Computed values

ordered Hg0.2Zn0.8S [#160] by PW91 → directional harmonic mean hole mass ⟨1/mh*⟩⁻¹ 0.481 m_e
wurtzite ZnS, wurtzite starting geometry by HSEsol → calculated bandgap energy 3.39 eV; vs lab value: band gap = 3.91 eV (2H, 2 K, gap at Gamma)
TeBr2 [#136], at 4 GPa by r2SCAN+D3(BJ) → volume per atom 33.7 Å³ per atom
B1 TbAs by DFT-PBEsol → a-axis lattice constant 5.759 angstrom, density ρ 8.130 g cm⁻³, average nearest-neighbour interatomic distance 2.880 angstrom, shortest bond length from As to its first coordination sphere 2.880 angstrom, longest As–neighbour distance in the first coordination sphere 2.880 angstrom; vs lab value: a = 5.827 Å (NaCl type)
HfSi2O6 [#21] by DFT-PBE → lowest optical phonon frequency at Γ (imaginary shown as negative) -57.63 1/cm, mean clamped-ion dielectric constant 2.489
cubic KCaF3 by r2SCAN+D4 (remark: doubtful) → directional harmonic mean hole mass ⟨1/mh*⟩⁻¹ 3.733 m_e
ordered Ga0.5Al0.5Sb [#12], (001)-plane biaxial strain: +2%, cell clamped out of plane by revPBE → calculated bandgap energy 0.00 eV
BAs, sheet by PET-OMat-S (machine-learned potential) (remark: without LO-TO splitting) → top zone-centre optical mode 809 1/cm
Ge3N4 [P31c], +2% uniaxial strain along [0001], other dimensions held by optB88-vdW → calculated direct band gap 1.966 eV
Au3Cu5O4 [#5] by DFT-r2SCAN → E_form -0.33 eV atom⁻¹
HfTi2N3 [Immm] by rev-vdW-DF2 → electronic density of states near the Fermi level (within about 0.2 eV) 0.415 states/eV per atom
HfNbCr2Al2C2 [P3m1] by AM05 (remark: doubtful: it includes the strain energy of another functional's geometry) → E_form -0.36 eV atom⁻¹
CuHFCl [#160], (0001) in-plane biaxial strain of +2% by r2SCAN+D4 (remark: doubtful) → directional harmonic mean hole mass ⟨1/mh*⟩⁻¹ 0.966 m_e
LaScAl2O6 [#125] by DFT-PBE (remark: doubtful: it includes the strain energy of another functional's geometry) → E_form -3.11 eV atom⁻¹
NaBaNbBiO6 [#216], at 16 GPa by DFT-r2SCAN → calculated bandgap energy 0.00 eV
orthorhombic OsB2 [Pmmn] by PET-OMat-S (machine-learned potential) → volume per atom 9.3 Å³ per atom; vs lab value: volume = 9.18 Å³/atom (diffraction)
ordered W0.25Mo0.75Te2 [#25], [100] axis strained uniaxially by -0.5% by rev-vdW-DF2 → a-axis lattice constant 3.517 angstrom, cell parameter along the b axis 14.09 angstrom, unit-cell parameter c 6.130 angstrom, density ρ 8.161 g cm⁻³, average nearest-neighbour interatomic distance 2.730 angstrom, shortest bond length from Te to its first coordination sphere 2.729 angstrom
HfSnO4 [I41/a] by MACE-MPA-0 (machine-learned potential) → E_form -2.68 eV atom⁻¹
anatase-type SnO2, (001) in-plane biaxial strain of +2.4% by DFT-PBEsol → low-frequency dielectric constant 10.3; vs lab value: unstrained SnO2 (cassiterite, P42/mnm): static permittivity = 14 (natural mineral, dielectric-liquid separation method)
LaYSc2O6 [P4/mmm] by DFT-HSE06 → calculated direct band gap 4.050 eV
Pb2ZrHfO6 [#25] by DFT (LDA) → effective mass of electrons 0.32 m_e
Ba2BiNbO6 [#38] by DFT-PBEsol → volume per atom 16.6 Å³ per atom
wurtzite LiF [#186], at 6 GPa by SevenNet-l3i5 (machine-learned potential) → volume per atom 9.1 Å³ per atom; vs lab value: LiF (Fm-3m) at ambient pressure: volume = 8.17 Å³/atom (diffraction)
TiWO5 [#6], at 2.5 GPa by r2SCAN0 → calculated bandgap energy 3.40 eV
FeIr3Sn4 [R3], +2.4% biaxial strain in the (0001) plane by DFT-PBEsol (remark: not the ground state) → volume per atom 17.1 Å³ per atom
Bi2InGaO6 [#187], at 1.5 GPa by WC → effective mass of electrons 0.38 m_e
Sc4Te2Se [#166] by DFT (LDA) → electronic density of states near the Fermi level (within about 0.2 eV) 1.021 states/eV per atom
WP [#187], [11-20] axis strained uniaxially by -1% by DFT-PBE → electronic density of states near the Fermi level (within about 0.2 eV) 0.395 states/eV per atom, mean carrier speed at the Fermi energy 6.640 10⁵ m/s, strain energy 1.330 meV/atom, applied uniaxial stress (σ > 0 for tension) -2.876 GPa
ordered TiSi0.5Ge0.5 [#47], strained +1.12% in shear between [001] and [010] by DFT-PBEsol → electronic density of states near the Fermi level (within about 0.2 eV) 0.576 states/eV per atom, strain energy -0.185 meV/atom, shear stress τ -0.314 GPa
ordered Ta0.25Nb0.75N [#5], strained +2.25% in shear between [100] and [001] by rVV10 (remark: doubtful: the k-points may have missed a band edge, or a crossing of bands) → directional harmonic mean hole mass ⟨1/mh*⟩⁻¹ 0.836 m_e
Al2NP [#187] by PBE+D3(BJ) → a-axis lattice constant 3.604 angstrom, unit-cell parameter c 6.838 angstrom, density ρ 2.136 g cm⁻³, average nearest-neighbour interatomic distance 2.081 angstrom
Ta4V2C3N3 [#189] by SevenNet-l3i5 (machine-learned potential) → elastic stiffness c44 104.8 GPa